In the lab, AuCl3 (P21/c) at ambient pressure shows a volume of 26.81 Å³/atom (diffraction). rev-vdW-DF2 predicts that AuCl3 in P21/c (under 2 GPa) has a V/N of 23.2 A^3/atom.